Computed values

TiPt2NiSi4 (titanium platinum nickel silicide) (Pm, monoclinic) (under uniaxial strain of +2.25% in the [010] direction) was studied in DFT-PBE, where its density of states within about 0.2 eV of the Fermi level equals 0.567 states/eV per atom, its energy relative to the unstrained cell equals 2.356 meV/atom and its uniaxial stress, positive in tension equals 2.191 GPa.
Within DFT-PBEsol, ZnBi2SnO6 (zinc bismuth tin oxide) (Cm, monoclinic) is found to have a theoretical band gap of 1.7 eV.
FeNiB (iron nickel boride) (Ima2, orthorhombic) (at a pressure of 16 GPa) was studied in DFT (LDA), where its density of states within about 0.2 eV of the Fermi level equals 0.818 states/eV per atom, its spin polarisation near the Fermi level equals -32.52 % and its largest spin moment on one atom equals 1.385 μB.
Within DFT-PBE, Hf2AlTiC4 (hafnium aluminum titanium carbide) (Pmmm, orthorhombic) ([100] axis strained by +1%, remaining dimensions unchanged) is found to have a theoretical band gap of 0.0 eV.
Within DFT (LDA), H2 Mn1 O2 (C2/m, monoclinic) is found to have a theoretical band gap of 0.8 eV.
A 2D sheet of silver monochloride (AgCl) was studied in DFT-HSE06, where its theoretical band gap equals 3.3 eV.
Within DFT-PBEsol, NiAs-type molybdenum mononitride is found to have a volume of 10 Å³ per atom. Experimentally, MoN (P63mc) has a volume of 10.01 Å³/atom (diffraction).
NaSb (sodium antimonide) (P63/mmc, hexagonal) was studied in PBE+D3(BJ), where its volume equals 36 Å³ per atom. In the lab, NaSb (P21/c) shows a volume of 29.80 Å³/atom (diffraction).
Within DFT (LDA), WMoAgAl5 (P4/mmm) (+3.6% biaxial strain in the (100) plane, other dimensions held) is found to have a theoretical band gap of 0.0 eV.
beta-MoGe2 (I4/mmm) was studied in DFT-PBE, where its lattice constant a equals 3.334 Å, its lattice constant c equals 8.285 Å, its density equals 8.699 g/cm³, its mean distance to the nearest neighbour equals 2.692 Å, its shortest distance from Mo to its first shell of neighbours equals 2.712 Å and its longest distance from Mo to its first shell of neighbours equals 2.802 Å. In experiments on MoGe2 (I4/mmm), a = 3.31 Å (MoSi2 type, high-temperature phase) and the density is 8.91 g/cm³ (β, MoSi2 type, X-ray).
Within DFT-r2SCAN, B1 O4 V1 (I-4, tetragonal) is found to have an electron effective mass of 2.72 electron masses.
Within DFT-r2SCAN, Cd6 S4 Se1 Te1 (P3m1, trigonal) is found to have a formation energy of -0.7 eV per atom.
CaHfO2 (calcium hafnium oxide) (R3m, rhombohedral) was studied in DFT-PBE, where its electron effective mass equals 0.78 electron masses.
t-hafnium(IV) oxide was studied in SevenNet-l3i5 (machine-learned potential), where its bulk modulus equals 174 GPa. In the lab, HfO2 (PbCl2 type, Pnma) shows a bulk modulus of 340 GPa.
Within PBE+D3, Al4 S1 Se1 Te2 (P3m1, trigonal) (-1.5% (0001) biaxial strain) is found to have a theoretical band gap of 0.9 eV.
Ge1 O2 S2 Si1 (C2, monoclinic) was studied in DFT-PBEsol, where its shear modulus (Hill average) equals 21.35 GPa and its Young's modulus (Hill average) equals 52.48 GPa.
As1 Ga3 P2 (P3m1, trigonal) was studied in MS2 (remark: doubtful: it includes the strain energy of another functional's geometry), where its formation energy equals -0.4 eV per atom.
Within rSCAN, TiSnO4 (titanium tin oxide) (Pnc2, orthorhombic) is found to have a volume of 11 Å³ per atom.
YPtSb (F-43m) was studied in AM05, where its volume equals 23 Å³ per atom. Experimentally, it has a volume of 23.05 Å³/atom (diffraction).
Al1 B3 N4 (Imm2, orthorhombic) was studied in PBE+rVV10L, where its theoretical smallest direct gap equals 2.785 eV.
Within PBE+SOC, O4 Si1 Sn1 (F-43m, cubic) (at a pressure of 5 GPa) is found to have an electron effective mass of 0.50 electron masses.
Within DFT-PBEsol, Al1 B2 N2 P1 (P3m1, trigonal) is found to have a formation energy of -0.7 eV per atom.
Within HSE06@PBE, BaAl2ZrO6 (Imm2) is found to have a theoretical band gap of 5.2 eV.
rock-salt BaSe (Fm-3m) was studied in PW91, where its theoretical smallest direct gap equals 2.234 eV. In experiments on BaSe (Fm-3m), the smallest direct gap is 3.66 eV (NaCl type, single crystal, 2 K, direct gap at X point).